First-principles data

HSE06 predicts that VCoGa$_2$ (P4/mmm) has a lowest optical phonon at the zone centre (negative if imaginary) of 158.7 cm⁻¹.

PBEsol predicts that Na$_3$HgF$_6$ (R3) (under 8 GPa) (remark: doubtful: the average over energy may be far from the value at the Fermi level itself, and can even change the other way) has a density of states within about 0.2 eV of the Fermi level of 0.974 states/eV per atom.

PBEsol predicts that BaSr3H4P4 (Imm2) (remark: doubtful) has a mean electronic relative permittivity of 6.375 and a long-wavelength refractive index (mean over directions) of 2.525.

HISS gives CZTSe (I$\bar{4}$2m) (uniaxial strain ∥ [110]: -2.4%) a calculated smallest direct gap of 1.185 eV, an energy relative to the unstrained cell of 3.810 meV/atom and a uniaxial stress, positive in tension of -2.160 GPa. When unstrained Cu2ZnSnSe4 (kesterite, I-4) is measured, the band gap is 1.05 eV (direct, at zone centre, diffuse reflectance and transmission).

HSE06 predicts that CsLi$_2$As (R$\bar{3}$m) has a calculated band gap of 1.11 eV.

HISS predicts that ZrNi2Al (Fm-3m) has a volume of 13.9 Å³ per atom.

PBEsol gives Ca$_2$AuP (R3m) a shear modulus (Hill average) of 19.02 GPa, a Young's modulus (Hill average) of 49.60 GPa, an elastic constant C11 of 70.32 GPa, an elastic constant C12 of 32.22 GPa and an elastic constant C13 of 28.97 GPa.

r²SCAN+SOC predicts that PtPd6Ag (Fm-3m) has a density of states within about 0.2 eV of the Fermi level of 1.353 states/eV per atom.

LDA predicts that KRbMgZn$_2$Se$_4$ (Cm) has a formation energy of -1.06 eV per atom.

r2SCAN predicts that alpha-cadmium sulfate has a lattice constant a of 6.595 Å, a lattice constant b of 4.705 Å, a lattice constant c of 4.734 Å, a density of 4.713 g/cm³ and a mean distance to the nearest neighbour of 1.604 Å. In experiments on CdSO4 (Pmn21), a = 6.558, b = 4.698, c = 4.719 Å (diffraction, on the paper's own axes) and the density is 4.69 g/cm³ (rhombic).

PBEsol predicts that AlBNP (Pmm2) has a volume of 11.1 Å³ per atom.

HSE06 predicts that NbRh$_2$Al$_3$ (P4/mmm) ((001) biaxial strain, ε = +1%) has a lowest optical phonon at the zone centre (negative if imaginary) of 114.2 cm⁻¹.

PET-MAD-S 1.6+D3(BJ) (machine-learned potential) gives cinnabar (HgS) (P3221) an energy relative to the zinc blende structure of -47.12 meV/atom.

r2SCAN gives titanium monoxide (P$\bar{6}$2m) a lattice constant a of 4.981 Å, a lattice constant c of 2.865 Å, a density of 5.169 g/cm³ and a mean distance to the nearest neighbour of 2.008 Å. Experimentally, it has a = 4.994, c = 2.877 Å (single crystal, X-ray diffraction). Experimentally, TiO (NaCl structure, Fm-3m) has a density of 4.93 g/cm³ (about 16% of lattice sites vacant).

HSE06 gives NaLiV2S4 (P-3m1) a formation energy of -1.24 eV per atom.

PBEsol predicts that Ti$_2$CO (I4$_1$/amd) has an elastic constant C33 of 429.7 GPa, an elastic constant C44 of 139.8 GPa, a Poisson's ratio (Hill average) of 0.221, a longitudinal speed of sound in a polycrystal of 9.418 km/s, a transverse speed of sound in a polycrystal of 5.638 km/s and an elastic Debye temperature of 869.9 K.

PBEsol predicts that Ti$_2$RhC (P6$_3$/mmc) has a density of states within about 0.2 eV of the Fermi level of 0.522 states/eV per atom, a shear modulus (Hill average) of 84.06 GPa, a Young's modulus (Hill average) of 222.8 GPa, an elastic constant C11 of 360.4 GPa, an elastic constant C12 of 119.0 GPa and an elastic constant C13 of 144.1 GPa.

LDA gives MoRh3Ga2 (P4/mmm) a calculated band gap of 0.00 eV.

HSE06 predicts that Cs$_2$NaGaBr$_6$ (Fm$\bar{3}$m) has a formation energy of -1.53 eV per atom.

PET-OMat-S (machine-learned potential) predicts that MgZn$_3$Se$_4$ (Pm) has a formation energy of -0.84 eV per atom.

N12 predicts that HfPdGe$_2$ (P4/mmm) (remark: without LO-TO splitting) has a highest zone-center phonon of 213 cm⁻¹.

HSE06 gives Hf$_2$InN (P6$_3$/mmc) a lowest optical phonon at the zone centre (negative if imaginary) of 51.28 cm⁻¹.

MS-B86bl gives LiKSTe4 (I-4) a hole mass (harmonic mean over directions) of 1.581 m_e.

r2SCAN predicts that Sc$_3$RhGa$_2$ (P4/mmm) (remark: doubtful: the k-mesh, or the interpolation on it, may be too coarse) has a resistivity from phonons at 300 K (in the basal plane) of 27.54 μΩ cm and a resistivity from phonons at 300 K (along c) of 31.60 μΩ cm.